DFT results

At the DFT-PBE level, YRh5 in F-43m shows a volume of 16.5 Å³ per atom. As measured, YRh5 (P6/mmm) has a volume of 16.38 Å³/atom (diffraction).